According to r2SCAN, CoGeLi (P6₃/mmc, #194) has a density of 6.34 g/cm³, a cohesive energy of 3.50 eV/atom and a states at Fermi level of 0.63 per eV per atom.
According to r2SCAN+U, FeMn₂O₄ (I4₁/amd, #141) has a largest atomic moment of 3.74 μB, a magnetisation of 0.61 T, a size of the spin polarisation at Fermi level of 100 % and a lead of parallel spins over the best other order of -234 meV per magnetic atom. Measurements on FeMn2O4 (spinel) find a saturation moment per atom of 0.221 μB.
At the r2SCANh level, Li15Sb2As3 (P63/mmc) shows a volume of 17.4 Å³/atom.
According to r2SCAN+U, CaMoO3 (Pnma) has a volume of 12.0 Å³/atom. Experiment gives it a volume of 11.84 Å³/atom (diffraction).
According to r2SCAN+rVV10, BiKS₄Zr (P1̄, #2) has a density of 3.96 g/cm³ and a cohesive energy of 4.44 eV/atom.
At the PBE0 level, cesium hexafluoroantimonate (F4̄3m, #216) shows a calculated band gap of 8.96 eV.
According to r2SCAN, Pd2OCl2 (I41/amd) has a magnetic moment of 0.00 μB/atom.
At the r2SCAN+rVV10 level, Hf₅Se₉Sn₂Te₃ (Cm, #8) shows a density of 6.95 g/cm³, an energy above competing phases of 35 meV/atom and a cohesive energy of 5.00 eV/atom.
At the r2SCAN level, AsCoTi (Pnma, #62) shows a formation energy of -0.76 eV/atom.
At the r2SCAN level, Al₂GdGe₂ (P3̄m1, #164) shows a density of 5.64 g/cm³, an energy above competing phases of -63 meV/atom, a cohesive energy of 4.27 eV/atom and a states at Fermi level of 0.33 per eV per atom.
According to a study of an altermagnet's splitting in HSE06 (with r2SCAN's k-mesh correction), AlRuO4 (I41md) (remark: from a coarse k-mesh) has a mean altermagnetic splitting in HSE06 of 0.158 eV.
According to r2SCAN, Ba2PH (R-3m) has an electronic permittivity by r2SCAN of 6.44.
According to r2SCAN, BeCaH₄O₄ (Cc, #9) has a formation energy of -1.87 eV/atom.
At the r2SCANh level, Ba₂O₇S₂ (P2₁/m, #11) shows a calculated least direct gap of 6.32 eV, a density of 4.42 g/cm³ and an energy above competing phases of 52 meV/atom.
According to r2SCAN, CHf₅Zr₄ (P6₃/mmc, #194) (without spin polarization) has a volume of 21.1 Å³/atom.
According to r2SCAN+U, Fe₄Li₂O₇ (P1̄, #2) has a volume of 9.8 Å³/atom.
At the HSE06 level, O₄OsRb₂ (P6̄2m, #189) shows a calculated least direct gap of 2.55 eV and a density of 5.57 g/cm³.
According to G₀W₀@r2SCAN, before the exciton, ordered Cs₀.₅Rb₀.₅Cl (P4/mmm, #123) has a calculated band gap by G0W0, before the exciton of 8.38 eV.
According to r2SCAN, Ruddlesden–Popper KLaO₄Ti has a density of 4.85 g/cm³, an energy above competing phases of -23 meV/atom and a cohesive energy of 6.24 eV/atom.
At the HSE06 level, MgBeI4 (I41/a) shows a calculated band gap of 4.42 eV.
According to HSE06, LuScO3 (Pnma) has a formation energy of -3.66 eV/atom.
According to PBE, In₄Pd₅Tb (C2/m, #12) has a density of 10.20 g/cm³, an energy above competing phases of 23 meV/atom and a states at Fermi level of 0.34 per eV per atom.
At the PBE level, O₆Pb₃W (R3, #146) shows a calculated band gap of 2.28 eV.
At the r2SCAN+rVV10 level, Cs2CuTaS4 (C2) shows a formation energy of -1.31 eV/atom.
At the HSE06 level, AgAu3O4 (C2/m) shows a calculated band gap of 1.28 eV.
At the r2SCAN level, GeYZn (P6₃/mmc, #194) shows a formation energy of -0.78 eV/atom.
According to r2SCAN+U, strontium zinc tungstate (C2/m, #12) (without spin polarization) has a density of 6.91 g/cm³.
According to HSE06, GdNaS₄Si (P2₁, #4) has a calculated least direct gap of 3.90 eV and a density of 3.43 g/cm³.
At the r2SCAN level, Co₁₅Th₂Zn₂ (R3̄m, #166) shows a volume of 13.2 Å³/atom.
At the r2SCAN level, Na₂SiZn (Cmcm, #63) shows a formation energy of -0.10 eV/atom.
According to r2SCAN+rVV10, Ag₂Br₄Co (I4̄2m, #121) has a volume of 29.0 Å³/atom.
According to HSE06+D3, Bi₂Ge₂Se₄Te (P3̄m1, #164) has a magnetic moment of 0.00 μB/atom.